Computed values

rock-salt SrO (Fm-3m); rev-vdW-DF2; mean atomic volume 17.2 Å^3/atom; vs lab value: volume = 17.01 Å³/atom (diffraction)
BeFe$_{2}$Si (No. 123); PET-OMat-S (machine-learned potential); mean atomic volume 9.8 Å^3/atom
TaTiPtSe₆ (Cm, no. 8), under 1 GPa pressure; r2SCAN+rVV10; mean atomic volume 21.9 Å^3/atom
Pd$_{2}$AgCu$_{3}$ (No. 70); BEEF-vdW; mean atomic volume 14.6 Å^3/atom
antiperovskite Ca$_{3}$SnO, -1.5% [111] uniaxial strain; HSE12s; mean atomic volume 22.3 Å^3/atom; vs lab value: unstrained Ca3SnO (Pm-3m): volume = 22.59 Å³/atom (diffraction)
InBi$_{4}$Se$_{7}$ (No. 164); GFN1-xTB (tight binding); mean atomic volume 25.4 Å^3/atom
ScRuZn$_{5}$ (No. 123), biaxial ε$_{∥}$ = -1.2%, (001) plane; MACE-MPA-0 (machine-learned potential) (remark: doubtful: it relaxed to a cell whose proportions differ from the given one's by over 8%); mean atomic volume 17.2 Å^3/atom
MgPb$_{4}$SSe$_{4}$ (No. 87), at 6 GPa; BEEF-vdW; mean atomic volume 25.7 Å^3/atom
TaVNi$_{12}$Ga$_{2}$ (No. 139); MACE-MPA-0 (machine-learned potential); mean atomic volume 11.6 Å^3/atom
Ir4Rh4Zn4Al3In (P-42m); GGA-PBEsol; mean atomic volume 13.6 Å^3/atom
Ti$_{4}$N$_{5}$ (No. 12); r²SCAN; mean atomic volume 10.3 Å^3/atom
β-SrGeP$_{2}$O$_{8}$, biaxial ε$_{∥}$ = +1.2%, (001) plane; SevenNet-l3i5 (machine-learned potential); mean atomic volume 13.0 Å^3/atom; vs lab value: unstrained SrGeP2O8 (C2/c): volume = 12.17 Å³/atom (293 K, diffraction)
C$_{6}$H$_{2}$Ga$_{2}$Cl$_{2}$O$_{4}$ (No. 2), -0.8% [100] uniaxial strain; r2SCAN+D3(BJ); mean atomic volume 12.8 Å^3/atom
ZrTaSTe$_{3}$ (No. 156); HSE06+D3(BJ); mean atomic volume 24.1 Å^3/atom
CoSi2 (Pnnm); r²SCAN; mean atomic volume 13.1 Å^3/atom; vs lab value: CoSi2 (Fm-3m): volume = 12.87 Å³/atom (diffraction)
Nb$_{3}$Ru (No. 223); PET-OMAD-S (machine-learned potential); mean atomic volume 16.7 Å^3/atom
Cu$_{2}$B$_{2}$SSe$_{3}$ (No. 1), C2 chemical order, 50% hetero-pairs; MACE-MPA-0+D3(BJ) (machine-learned potential); mean atomic volume 16.2 Å^3/atom
Ta5Pd2 (I4/mmm); GGA-PBEsol; mean atomic volume 16.8 Å^3/atom
ZnSe (No. 136), biaxial ε$_{∥}$ = -0.75%, (100) plane; MACE-MPA-0 (machine-learned potential); mean atomic volume 24.9 Å^3/atom; vs lab value: unstrained ZnSe (F-43m): volume = 22.76 Å³/atom (diffraction)
Ti$_{3}$Sn (No. 59), +1% [001] uniaxial strain; r²SCAN; mean atomic volume 18.0 Å^3/atom
CoGe$_{2}$ (No. 139); r²SCAN; mean atomic volume 13.9 Å^3/atom
Ru$_{8}$Ag (No. 139); PET-OMat-S (machine-learned potential); mean atomic volume 14.7 Å^3/atom
LaCu$_{3}$Al$_{2}$ (No. 191); HSE; mean atomic volume 17.4 Å^3/atom
baddeleyite-type TiO$_{2}$ (No. 14), +2% [010] uniaxial strain; GGA-PBEsol; mean atomic volume 9.6 Å^3/atom; vs lab value: unstrained TiO2 (P21/c): volume = 8.68 Å³/atom (diffraction)
Ta$_{2}$MnFeIr$_{2}$Al$_{2}$ (No. 115); HSE12; mean atomic volume 14.1 Å^3/atom
Nb$_{2}$MoWPt$_{2}$Al$_{10}$ (No. 42), at 7.5 GPa; GGA-PBEsol; mean atomic volume 14.5 Å^3/atom
NpCuNO (No. 129); LDA; mean atomic volume 11.1 Å^3/atom
TiSi3NbC5 (P3m1); GGA-PBEsol; mean atomic volume 11.6 Å^3/atom
Ni$_{3}$AgIn$_{4}$ (No. 229); GGA-PBEsol; mean atomic volume 15.9 Å^3/atom
MnNiAl2 (P4/mmm); HSE (remark: doubtful); mean atomic volume 13.7 Å^3/atom
InSe$_{2}$ (No. 164); MS-B86bl; mean atomic volume 24.4 Å^3/atom
La3Ni2C6 (I4/mmm); GGA-PBEsol; mean atomic volume 14.5 Å^3/atom